DFT results

crystal	space group	case	expt.	method	result
Cu4Al3	R-3, No. 148	-	-	DFT-r2SCAN	surface energy for the energetically favored orientation and termination 1.16 J m⁻²; Φ (lowest-energy face, lowest-energy termination) 4.68 eV; exposed Al fraction on the most stable surface (top view) 45 %
rhombohedral NdAlO3	-	interstitial Ni	-	the study of a defect (r²SCAN, against HSE06's band edges)	defect formation energy E_f (E_F at midgap, most favorable chemical potentials) 4.75 eV; mid-gap formation enthalpy ΔH_f of the Ni interstitial (Δμ_Ni = 0 relative to the element) 4.75 eV
K3Ba2TaO6	C2/m, No. 12	(131) surface plane	-	r²SCAN+rVV10	ionisation energy I at the semilocal level 3.45 eV; semilocal electron affinity χ = E_vac − E_C 0.01 eV
Gd2S3-type Y2O3	Pnma, No. 62	-	Y2O3 (Ia-3): cohesive energy 7.21 eV per atom (with the zero-point motion left in, extrapolated to 0 K, from enthalpies of formation and atomisation); Y2O3 (cubic, Ia-3): density 5.033 g/cm³	DFT-r2SCAN	mass density 5.86 g cm⁻³; energy above the convex hull of competing phases 101 meV atom⁻¹; cohesive energy 7.12 eV/atom